Computed values

- TeO3 in P6322: HSE calculated band gap 1.88 eV [experiment: TeO3 (VF3-type rhombohedral (phase I, beta-TeO3), R-3c): band gap 3.25 eV (powder)]
- HfTiNbAu in P4mm: r²SCAN states at Fermi level with spin-orbit coupling 0.97 per eV per atom
- La2Ni4Si3P in P4mm: r²SCAN absorption of a small sphere in water (400 to 700 nm) 18 μm²/μm³, absorption of a small sphere in water (700 to 1350 nm) 9.7 μm²/μm³
- Pr4V5Si4O22 in P-1: r2SCAN+U electron mass (at 3° from a) 0.64 m_e, electron mass (at 11° from the normal to the ac plane) 6.1 m_e
- Y2Ag5Zn5 in Pmmm: r²SCAN states at the Fermi level 0.46 per eV per atom
- Ca3In2Sn3 in Cmcm: r²SCAN volume 28.6 Å³/atom
- Na4SrBr6 in Cmcm: r2SCAN+rVV10 formation energy -1.96 eV/atom
- Ca3Ni8Cu in R3m: r²SCAN nearest neighbours (Ni–Ni) 2.40 Å, nearest neighbours (Ni–Cu) 2.72 Å, nearest neighbours (Ca–Ni) 2.75 Å